Formula & Space group & System & Method & Remark & Result & observed \\
\hline
PtSc2SnO6 & R3 & - & MACE-MPA-0 (machine-learned potential) & - & formation energy from the elements -2.23 eV per atom & - \\
GaNbO$_{4}$ & C2/m & - & PBEsol & - & average volume per atom 12.4 Å^3/atom & GaNbO4 (C2): volume 12.59 Å³/atom (diffraction) \\
Mn$_{4}$CuAl$_{5}$ & P4/mmm & - & LDA & doubtful: it includes the strain energy of another functional's geometry & formation energy from the elements -0.18 eV per atom & - \\
Ti$_{2}$Zr$_{2}$O & P4/mmm & - & OFR2 & - & R at 589 nm 60.21 %; refractive index at 589 nm 3.179; k (589 nm) 3.807; refractive index at 193 nm 1.076; k (193 nm) 1.853 & - \\
Li$_{2}$GeTe$_{3}$ & Cc & - & HSE12 & doubtful: it includes the strain energy of another functional's geometry & total-energy difference E − E(ordered Imm2) 16.79 meV/atom & - \\
C5FeS5 & C2/c & at 2 GPa & r2SCAN & - & m$_{h}$* (harmonic average over directions) 1.597 m0 & - \\
BaZnSb2 & P4/nmm & - & HSE06 & - & density of states within about 0.2 eV of the Fermi energy 0.093 states/eV per atom & - \\
TiCoNi$_{2}$ & P4/mmm & +2% (001) biaxial strain, out-of-plane dimension fixed & PBEsol & - & mean nearest-neighbor separation 2.526 angstrom; shortest Ti nearest-neighbour distance 2.526 angstrom; longest Ti–X distance (X = first-shell neighbor) 2.549 angstrom & - \\